Computed values

HSE06@PBE run on cubic MgTe (space group F-43m) finished: computed band gap = 3.24 eV [lab value: band gap = 3.4 eV (zincblende, direct, low temperature)]
AM05 run on Fe6PtNi (space group I4/mmm) finished: density of states within about 0.4 eV of the Fermi level = 1.301 states/eV per atom, spin polarisation near the Fermi level = -26.87 %, largest spin moment on one atom = 2.492 μB
HSE06 run on YHfPt2 (space group P4/mmm) (remark: doubtful: it includes the strain energy of another functional's geometry) finished: energy of formation = -1.26 eV per atom
SOGGA run on tetragonal FePt2Zn (space group P4/mmm) (remark: doubtful) finished: magnetocrystalline anisotropy (positive for an easy axis) = 0.077 meV/atom, magnetocrystalline anisotropy per volume (positive for an easy axis) = 0.912 MJ/m³
PET-OMat-S (machine-learned potential) run on Bi2Os2O7 (space group Fd-3m) finished: volume = 13.0 Å³ per atom
LDA run on rhombohedral HgBiAsSe (space group R3m), on the lattice of HgInAsSe finished: density of states within about 0.2 eV of the Fermi level = 0.218 states/eV per atom, mean Fermi velocity = 3.269 10⁵ m/s
MACE-MPA-0 (machine-learned potential) run on theta-MnN finished: energy of formation = -0.29 eV per atom
r²SCAN run on monoclinic Ba2InGaO5 (space group Cm) finished: lattice constant a = 11.37 Å, lattice constant b = 4.229 Å, lattice constant c = 6.292 Å, density = 6.152 g/cm³, mean distance to the nearest neighbour = 2.101 Å, β of the conventional cell = 105.8 °
GGA-PBEsol run on hexagonal Ag3Sn (space group P63/mmc) finished: volume = 18.2 Å³ per atom [lab value: Ag3Sn (Pmmn): volume = 18.49 Å³/atom (diffraction)]
r²SCAN run on hexagonal Zr4GeC2Se (space group P-6m2) finished: density = 6.775 g/cm³, mean distance to the nearest neighbour = 2.455 Å, lattice constant a = 3.414 Å, lattice constant c = 13.12 Å, mean distance from the Ge site to its 12 nearest neighbours = 3.158 Å
SevenNet-0 (machine-learned potential) run on orthorhombic NaIn2I3 (space group Immm) (remark: without LO-TO splitting) finished: top optical phonon = 123 cm⁻¹
GGA-PBEsol run on rhombohedral Pd6Se (space group R-3m) finished: volume = 14.9 Å³ per atom
r²SCAN run on tetragonal Sr4Au3Sb (space group I4/mmm) finished: volume = 29.2 Å³ per atom
OFR2 run on rhombohedral InGaPSb (space group R3m) finished: computed band gap = 0.00 eV
r²SCAN run on rhombohedral Au3NiSn3 (space group R-3) finished: energy of formation = 0.03 eV per atom
vdW-DF3-opt2 run on rhombohedral PbZrN2 (space group R-3m) finished: energy of formation = -0.79 eV per atom